* rock-salt KCl: r2SCAN+D3 formation energy per atom -2.31 eV/atom; vs experimental value: formation enthalpy = -437 kJ/mol, or -2.26 eV/atom (298 K)
* CsCl-type CsI: HSEsol calculated direct band gap 4.89 eV; vs experimental value: band gap = 6.2 eV
* hexagonal LuMnO₃ (space group No. 185): PBEsol, at 300 K with vibrations, on the crystal relaxed again in that V/N 11.8 A^3/atom; vs experimental value: volume = 11.96 Å³/atom (293 K, diffraction)
* skutterudite CoAs₃ (space group No. 204): rVV10 formation energy per atom -0.22 eV/atom
* trigonal EuCd₂P₂ (space group No. 164): AM05 formation energy per atom -0.63 eV/atom
* orthorhombic Ag₂CrO₄: PBEsol lattice parameter a 9.916 angstrom, lattice constant b 6.873 angstrom, unit cell dimension c 5.483 angstrom; vs experimental value: a = 10.063, b = 7.029, c = 5.54 Å (on the paper's own axes)
* β-GaS (space group P63/mmc): HSEsol, Reuss's bound, as under hydrostatic pressure K0 10 GPa; vs experimental value: bulk modulus = 37 GPa
* Laves phase CsBi₂ (space group No. 227): r2SCAN V/N 39.0 A^3/atom
* orthorhombic Ca₂CuO₃ (space group No. 71): HSEsol lattice parameter a 3.216 angstrom, lattice constant b 3.738 angstrom, unit cell dimension c 12.078 angstrom; vs experimental value: a = 3.259, b = 3.779, c = 12.239 Å (diffraction, on the paper's own axes)
* orthorhombic LiBH₄ (space group No. 62): HSE06 calculated VBM–CBM gap 8.38 eV
* hexagonal Ti₂Ga (space group No. 194): rVV10 lattice parameter a 4.541 angstrom, unit cell dimension c 5.471 angstrom; vs experimental value: a = 4.51 Å (NiAs type)
* orthorhombic Ba₃Ho₂P₄S₁₆ (space group No. 60): HSE06+D3 lattice parameter a 18.808 angstrom, lattice constant b 10.105 angstrom, unit cell dimension c 12.419 angstrom; vs experimental value: a = 19.088, b = 10.248, c = 12.565 Å (293 K, diffraction, on the paper's own axes)
* AlB2-type HfB₂ (space group No. 191): optB88-vdW formation energy per atom -0.99 eV/atom; vs experimental value: formation enthalpy = -336.1 kJ/mol (298 K)
* orthorhombic Cs₂Cd₃Te₄ (space group No. 72): revPBE lattice parameter a 7.047 angstrom, lattice constant b 13.650 angstrom, unit cell dimension c 16.245 angstrom; vs experimental value: a = 6.667, b = 13.01, c = 15.39 Å (diffraction, on the paper's own axes)
* dimorphite (As₄S₃): revPBE (remark: it relaxed far from the starting structure) formation energy per atom -0.14 eV/atom
* Heusler Co₂VGa: PBEsol lattice parameter a 5.685 angstrom; vs experimental value: a = 5.783 Å (L2_1 cubic full Heusler, 300 K, powder XRD)
* α-BeH2 (space group Ibam): revTPSS, Reuss's bound, as under hydrostatic pressure K0 21 GPa
* layered LiVO₂: MS2 V spin moment 1.41 μB
* cubic Au₂HfAl (space group No. 225): optB88-vdW formation energy per atom -0.52 eV/atom
* tetragonal Cu₃SbSe₄ (space group No. 121): HSE06, corrected for spin-orbit coupling calculated direct band gap 0.20 eV; vs experimental value: band gap = 0.3 eV (polycrystal, Goldsmid-Sharp thermal gap from the measured Seebeck maximum)
* C14 TaMn₂: MACE-MPA-0 (a learned potential that was trained on PBE), at its own relaxed structure and not DFT's V/N 13.0 A^3/atom; vs experimental value: volume = 13.26 Å³/atom (diffraction)
* orthorhombic CuSe₃Br (space group No. 53): BLYP (remark: it relaxed far from the starting structure) lattice parameter a 14.824 angstrom, lattice constant b 5.550 angstrom, unit cell dimension c 7.652 angstrom; vs experimental value: a = 14.363, b = 4.488, c = 7.696 Å (diffraction, on the paper's own axes)
* inverse spinel MgFe₂O₄ (space group No. 74): r2SCAN+rVV10 (remark: in the model cell's axes, which needn't be the real crystal's) elastic tensor component C11 304 GPa, elastic tensor component C12 111 GPa, elastic tensor component C13 137 GPa, elastic tensor component C33 273 GPa, elastic tensor component C44 97.9 GPa, elastic tensor component C66 62.7 GPa
* EuTiO3 (space group Pm-3m): vdW-DF-cx formation energy per atom -3.34 eV/atom
* α-Sn (space group Fd-3m): rev-vdW-DF2 (remark: without LO-TO splitting) highest-frequency Γ mode without LO–TO splitting 175 cm⁻¹; vs experimental value: Sn (diamond cubic (alpha-Sn), Fd-3m): highest zone-centre phonon = 198 cm⁻¹ (film, 300 K, Raman spectroscopy)
* triclinic LiSrAl₃N₄ (space group No. 2): B3LYP calculated VBM–CBM gap 4.66 eV; vs experimental value: band gap = 4.7 eV
* cubic Ba₄Ag₃Ge₂₀ (space group No. 223): r2SCAN V/N 23.8 A^3/atom; vs experimental value: volume = 23.59 Å³/atom (diffraction)
* monoclinic RbInS₂ (space group No. 15): revPBE+D3 lattice parameter a 11.078 angstrom, lattice constant b 11.077 angstrom, unit cell dimension c 15.774 angstrom, unit-cell angle β 100.10 °; vs experimental value: a = 11.065, b = 11.064, c = 15.58 Å (single crystal, 153 K, single-crystal X-ray diffraction, on the paper's own axes)
* cubic ScF₃: r2SCAN0 V/N 16.2 A^3/atom; vs experimental value: volume = 16.15 Å³/atom (300 K, diffraction)
* orthorhombic ZrI₃ (space group No. 59): optB86b-vdW V/N 37.1 A^3/atom; vs experimental value: ZrI3 (P63/mcm): volume = 37.78 Å³/atom (diffraction)
* LaIn3 (space group Pm-3m): HSE06 V/N 27.1 A^3/atom
* CaGeO3 perovskite (space group Pnma): rVV10 V/N 10.9 A^3/atom; vs experimental value: volume = 10.32 Å³/atom (diffraction)